When Al₃Sn (#65) is calculated with PBEsol, the calculated band-gap energy is 0.00 eV.
We ran HSE06 on InGaO₃ (#8) and found that its calculated band-gap energy is 2.75 eV. When InGaO3 (β-Ga2O3 type, C2/m) is measured, the band gap is 3.3 eV (approximate).
We ran LDA (VWN) on Al₂GaAs₃ (#156) and found that its calculated band-gap energy is 0.94 eV.
We ran HSE06@PBE on Na₂H₂OTe (#6) (uniaxially strained by -2% along [010]) and found that its calculated band-gap energy is 2.24 eV.
We ran PBE+D3(BJ) on Bi₂OS₂ (#129) and found that its calculated band-gap energy is 0.89 eV. As measured, Bi2OS2 (P4/nmm) has a band gap of 0.99 eV (tetragonal layered, CeOBiS2 type, powder, diffuse reflectance).
When RuZrPb₂O₆ (#12) is calculated with WC, the calculated band-gap energy is 0.00 eV.
When xenotime YPO4 (I41/amd) (+6.75% shear strain between [100] and [001]) is calculated with HSE06@PBE, the calculated band-gap energy is 7.92 eV. In experiments on unstrained YPO4 (I41/amd), the optical gap is 8.55 eV (powder, 7 K, exciton peak in VUV luminescence excitation spectrum).
When CsCNS (#62) is calculated with PBEsol, the calculated band-gap energy is 4.20 eV.
When GeZrO₃ (#38) is calculated with HSE06@PBE, the calculated band-gap energy is 3.57 eV.
When Ba10N5ClBr4 (R-3m) (+2.25% uniaxial strain along [11-20], other dimensions held) is calculated with optB88-vdW, the calculated band-gap energy is 1.15 eV.
When WTa₂CN₂ (#38) (uniaxially strained by -1.5% along [010]) is calculated with PBE, the calculated band-gap energy is 0.00 eV.
When Al₂GaScN₄ (#156) ((0001) in-plane biaxial strain of +1.5%) is calculated with GW (G0W0@PBEsol), the calculated band-gap energy is 4.28 eV.
When AlYIn₂N₄ (#156) is calculated with LDA, the calculated band-gap energy is 0.85 eV.
We ran HSE06@PBE on silica (SiO₂) (#46) and found that its calculated band-gap energy is 7.40 eV. As measured, SiO2 (amorphous) has a band gap of 8.8 eV (photoconductivity threshold taken as the gap).
When CaMg2AsBi (P3m1) is calculated with GW (G0W0@PBE), the calculated band-gap energy is 1.24 eV.
We ran HSE06 on LuGdO₃ (#156) (cell parameters taken from LaLuO₃) and found that its calculated band-gap energy is 5.04 eV.